DFT results

| Formula | Symmetry | Case | measured | Functional | Remark | Result |
|---|---|---|---|---|---|---|
| hcp nickel | - | - | Ni (Fm-3m): ordered moment 0.6 μB (for Ni, reduced to saturation at 0 K) | revPBE | - | electronic density of states near the Fermi level (within about 0.2 eV) 2.086 states/eV per atom; average Fermi velocity 1.924 10⁵ m/s; spin polarization near EF -83.84 %; largest atomic spin magnetic moment 0.663 μB |
| MnCr2Se4 | C2/m | on the lattice of MnCr2S4 | - | PBEsol | - | electronic density of states near the Fermi level (within about 0.2 eV) 0.832 states/eV per atom; spin polarization near EF -27.76 %; largest atomic spin magnetic moment 2.346 μB |
| tetragonal MnO6Sr2Ti | No. 123 | under uniaxial strain of +2% in the [100] direction | - | LAK | not the ground state; doubtful | electronic density of states near the Fermi level (within about 0.2 eV) 0.029 states/eV per atom; spin polarization near EF -32.70 % |
| NaCl-type nickel monocarbide | - | - | - | AM05 | - | electronic density of states near the Fermi level (within about 0.2 eV) 0.645 states/eV per atom |
| NiAs-type IrSn | - | - | - | PBEsol | - | electronic density of states near the Fermi level (within about 0.2 eV) 0.400 states/eV per atom; average Fermi velocity 7.431 10⁵ m/s; unscreened plasma energy averaged over polarisation directions 6.286 eV; bare in-plane plasma frequency ωp,ab 6.804 eV; ωp ∥ c 5.096 eV; direction-averaged resistivity scaling figure of merit (ρ0λ) 11.11 10⁻¹⁶ Ω m² |
| tetragonal CuGeO2 | No. 129 | external pressure of 5 GPa | - | PBE | - | electronic density of states near the Fermi level (within about 0.2 eV) 0.345 states/eV per atom |
| tetragonal HfO6Pb2Ta | No. 123 | - | - | PBE | - | electronic density of states near the Fermi level (within about 0.2 eV) 0.332 states/eV per atom |
| B2CTe | P3m1 | - | - | LDA | - | electronic density of states near the Fermi level (within about 0.2 eV) 0.168 states/eV per atom; average Fermi velocity 5.709 10⁵ m/s; isotropic shear modulus μ (Hill approximation) 46.65 GPa; Young's modulus E in the Hill approximation 117.5 GPa; elastic constant C11 308.8 GPa; elastic constant C12 33.90 GPa |
| Zr3Mo3Bi2 | R32 | -3% biaxial strain in the (0001) plane | - | PBE | doubtful | electronic density of states near the Fermi level (within about 0.2 eV) 0.580 states/eV per atom |
| Co2ZrSi2 | I4/mmm | +1.5% shear strain between [100] and [001] | - | LDA | - | electronic density of states near the Fermi level (within about 0.2 eV) 0.519 states/eV per atom |
| orthorhombic Si6Ti2V | No. 69 | at the lattice parameters of VW2Si6 | - | PBE | - | electronic density of states near the Fermi level (within about 0.2 eV) 0.642 states/eV per atom |
| hexagonal Cu2MgO4V | No. 187 | ε_biax = -1% in the (0001) plane | - | PBE | doubtful | electronic density of states near the Fermi level (within about 0.2 eV) 0.195 states/eV per atom; mean in-plane normal stress in the tension-positive convention -2.482 GPa |
| trigonal AlAsB3N3 | No. 156 | external pressure of 4 GPa | - | r²SCAN+D3(BJ) | - | electronic density of states near the Fermi level (within about 0.2 eV) 0.196 states/eV per atom |
| trigonal ditantalum boride | No. 164 | at the lattice parameters of Ta2C | - | WC | - | electronic density of states near the Fermi level (within about 0.2 eV) 0.626 states/eV per atom; average Fermi velocity 4.323 10⁵ m/s |
| rhombohedral ClCo2P | No. 160 | external pressure of 1 GPa | - | LDA | doubtful: it relaxed to a cell whose proportions differ from the given one's by over 8% | electronic density of states near the Fermi level (within about 0.2 eV) 0.579 states/eV per atom; average Fermi velocity 2.688 10⁵ m/s; spin polarization near EF -43.75 %; largest atomic spin magnetic moment 1.171 μB |
| monoclinic Ge3Ni2Pt2Si | No. 6 | ε_biax = +1.5% in the (010) plane | - | PBEsol | - | electronic density of states near the Fermi level (within about 0.2 eV) 0.309 states/eV per atom; energy relative to the unstrained structure 3.485 meV/atom; mean in-plane normal stress in the tension-positive convention 2.655 GPa |
| trigonal Hf2N3Nb | No. 164 | - | - | r²SCAN | - | electronic density of states near the Fermi level (within about 0.2 eV) 0.302 states/eV per atom |
| monoclinic GeO4Zn3 | No. 8 | at the lattice parameters of Sn3GeO4 | - | rev-vdW-DF2 | doubtful: a control may not isolate what it is meant to, or may not be quite as described | electronic density of states near the Fermi level (within about 0.2 eV) 0.127 states/eV per atom |
| orthorhombic FeSb2Sc3Y3 | No. 38 | under uniaxial strain of +2% in the [010] direction | - | BLYP | - | electronic density of states near the Fermi level (within about 0.2 eV) 1.132 states/eV per atom |
| tetragonal calcium iridate | No. 140 | - | - | LDA | - | electronic density of states near the Fermi level (within about 0.2 eV) 0.499 states/eV per atom |
| ordered NbS1.5Se0.5 | - | atomically thin sheet | - | PBE | - | electronic density of states near the Fermi level (within about 0.2 eV) 0.840 states/eV per atom |
| tetragonal NbSe5Ta | No. 107 | - | - | r²SCAN | - | electronic density of states near the Fermi level (within about 0.2 eV) 0.481 states/eV per atom |
| monoclinic AuCa6Mg | No. 12 | - | - | PBE | - | electronic density of states near the Fermi level (within about 0.2 eV) 1.159 states/eV per atom |
| orthorhombic Al2CoNi | No. 65 | +1% equibiaxial strain in (001), other strain components zero | - | PBEsol | - | electronic density of states near the Fermi level (within about 0.2 eV) 0.625 states/eV per atom; energy relative to the unstrained structure 2.652 meV/atom; mean in-plane normal stress in the tension-positive convention 3.786 GPa |
| orthorhombic palladium monosilicide | No. 62 | at the lattice parameters of PdGe | - | r²SCAN | - | electronic density of states near the Fermi level (within about 0.2 eV) 0.257 states/eV per atom |
| hexagonal hafnium nitride | No. 194 | - | - | PW91 | - | electronic density of states near the Fermi level (within about 0.2 eV) 0.263 states/eV per atom; average Fermi velocity 4.942 10⁵ m/s |
| tetragonal Se5TaV | No. 107 | - | - | r²SCAN | - | electronic density of states near the Fermi level (within about 0.2 eV) 0.635 states/eV per atom |
| cubic AgCs2F6Na | No. 225 | - | - | LDA+SOC | - | electronic density of states near the Fermi level (within about 0.2 eV) 0.927 states/eV per atom |
| cubic Ag2Pb | No. 225 | - | - | r²SCAN | - | electronic density of states near the Fermi level (within about 0.2 eV) 0.393 states/eV per atom; average Fermi velocity 10.54 10⁵ m/s; elastic constant C11 52.89 GPa; elastic constant C12 59.12 GPa; elastic constant C44 -5.94 GPa |
| tetragonal As2Co2Cs | No. 139 | - | - | AM05 | - | electronic density of states near the Fermi level (within about 0.2 eV) 0.530 states/eV per atom |
| rhombohedral AuSbTe2 | No. 160 | ε_biax = -1.5% in the (0001) plane | - | LDA | - | electronic density of states near the Fermi level (within about 0.2 eV) 0.552 states/eV per atom; average Fermi velocity 8.733 10⁵ m/s |
| orthorhombic C3HfSi2 | No. 44 | - | - | PBE | - | electronic density of states near the Fermi level (within about 0.2 eV) 0.347 states/eV per atom |